Compound & Space group & System & Functional & Result & experiment \\
\hline
Ni$_{2}$P & P$\bar{6}$2m & - & SevenNet-0 (machine-learned potential) & mean atomic volume 11.1 A^3/atom & volume = 11.17 Å³/atom (diffraction) \\
Na4Au2CS & Amm2 & - & DFT-PBEsol & density 5.690 g/cm^3; mean nearest-neighbor separation 2.439 Å; lattice constant a 5.756 Å; lattice constant b 8.439 Å; lattice constant c 6.369 Å; mean S-site bond distance (CN = 6) 2.684 Å & - \\
WTi$_{3}$Se$_{5}$Te$_{3}$ & P3m1 & at 2 gigapascals & rVV10 & (V − V$_{0}$)/V$_{0}$ -4.560 % & - \\
Sr$_{2}$Mn$_{7}$F$_{18}$ & P$\bar{1}$ & - & PBE+U & net magnetic moment μ 0.18 μ_B/atom & - \\